DFT results

- cubic spinel cupric chromite: GGA-PBE volume per atom 10.5 Å³/atom [experimental value: CuCr2O4 (I41/amd): volume = 10.13 Å³/atom (295 K, diffraction)]
- Mn6InGaC2 (#225), spin polarisation off: GGA-PBEsol volume per atom 10.9 Å³/atom